We ran r2SCAN on SrCaSi2N4 [P2221] and found that its V/N is 12.6 Å3/atom.
When Tl2Pt3Se4 [Immm] is calculated with r²SCAN+rVV10, the net magnetic moment μ is 0.00 Bohr magnetons per atom.
We ran r²SCAN+rVV10 on CrF3 [I4132] and found that its largest site-resolved magnetic moment is 2.41 Bohr magnetons, its magnetisation μ0M is 0.49 T and its energy of the lowest non-ferromagnetic order relative to the ferromagnetic state is 3 meV per magnetic atom. Experiment gives CrF3 (rhombohedral VF3 type, R-3c) an ordered moment of 3 μB (for Cr, neutron diffraction).
We ran r2SCAN on Hf5Ga4Pb [Pmmn] and found that its modulus of rigidity is 62 GPa and its Young's modulus (Y) is 158 GPa.
When YOs4B4 [P4_2/nmc] is calculated with r2SCAN, the enthalpy of formation is -0.32 eV atom⁻¹.
When KCN [P63mc] is calculated with HSE06, the calculated Eg is 7.07 eV.
When CoCl2·2H2O [I-4m2] is calculated with r2SCAN, the V/N is 11.6 Å3/atom. As measured, CoH4Cl2O2 (C2/m) has a volume of 12.02 Å³/atom (5 K, diffraction).
When Ca2CrCl6 [P-1] is calculated with r²SCAN+rVV10, the largest site-resolved magnetic moment is 3.43 Bohr magnetons, the magnetisation μ0M is 0.00 T and the energy of the lowest non-ferromagnetic order relative to the ferromagnetic state is -2 meV per magnetic atom.
When Rb2LiScBr6 [Fm-3m] is calculated with r2SCAN, the V/N is 30.9 Å3/atom.
We ran r2SCAN on LaAuSi [Imma] and found that its net magnetic moment μ is 0.00 Bohr magnetons per atom.
When LiMg3(PO4)(P2O7) [Pnma] is calculated with r2SCAN, the net magnetic moment μ is 0.00 Bohr magnetons per atom.
We ran r²SCAN+rVV10 on Na2PdC2 [P-3m1] and found that its modulus of rigidity is 22 GPa and its Young's modulus (Y) is 57 GPa.
When BaAl2H8 [R-3m] is calculated with G₀W₀@r²SCAN, the calculated difference between the direct and fundamental G0W0 band gaps without excitonic effects is 0.32 eV.
When Bi4NiCoO8 [P-4] is calculated with r²SCAN+U, the enthalpy of formation is -1.31 eV atom⁻¹.
When NaFe2F6 [P2] is calculated with r²SCAN+U, the largest site-resolved magnetic moment is 4.05 Bohr magnetons, the magnetisation μ0M is 0.00 T and the energy of the lowest non-ferromagnetic order relative to the ferromagnetic state is -24 meV per magnetic atom.
We ran r2SCAN on BaMg2F6 [P6_3/mcm] and found that its calculated density is 3.72 g/cm³, its signed distance to the hull of all other phases (positive above) is 21 meV/atom and its cohesion energy is 5.13 eV atom⁻¹.
We ran DD-RSH-CAM with spin-orbit coupling on Ba3HgCd5P6 [P31m] and found that its calculated Eg is 1.22 eV.
When Cs3YF6 [P-1] is calculated with r2SCAN, the electronic dielectric permittivity εel (r2SCAN meta-GGA) is 2.15.
We ran r²SCAN0 on Cs2KLaCl6 [R-3] and found that its calculated direct gap Eg^dir is 7.73 eV, its calculated density is 2.94 g/cm³ and its signed distance to the hull of all other phases (positive above) is 20 meV/atom.
We ran the learned potential PET-MAD, at its own relaxed structure and not DFT's on K3Bi5O12 [Pm] and found that its relaxed volume (MLIP only) is 15.33 Å3/atom, its formation energy ΔEf predicted by a machine-learned interatomic potential (MLIP) for its own relaxed structure is -1.258 eV atom⁻¹ and its distance to the convex hull for the structure optimised solely with a machine-learnt potential is 33 meV/atom.
When Ca2RuO3Cl [Pmc2_1] is calculated with r²SCAN+rVV10, the calculated density is 4.47 g/cm³, the signed distance to the hull of all other phases (positive above) is 248 meV/atom, the cohesion energy is 5.20 eV atom⁻¹ and the electronic density of states at the Fermi level N(EF) is 0.06 per eV per atom.
When Cr2TiO5 [Cc] is calculated with r²SCAN+U, the largest site-resolved magnetic moment is 2.40 Bohr magnetons, the magnetisation μ0M is 0.00 T and the energy of the lowest non-ferromagnetic order relative to the ferromagnetic state is -13 meV per magnetic atom.
When H2TeO4 [P2_1/c] is calculated with HSE06, the calculated direct gap Eg^dir is 3.84 eV.
When MnSe [P-3m1] is calculated with r²SCAN+rVV10, the calculated density is 4.59 g/cm³, the signed distance to the hull of all other phases (positive above) is 66 meV/atom and the cohesion energy is 3.95 eV atom⁻¹. Experimentally, MnSe (Fm-3m) has a cohesive energy of 680 kJ/mol (heats of formation). Experimentally, MnSe (α, NaCl type, Fm-3m) has a density of 5.47 g/cm³ (X-ray lattice constant).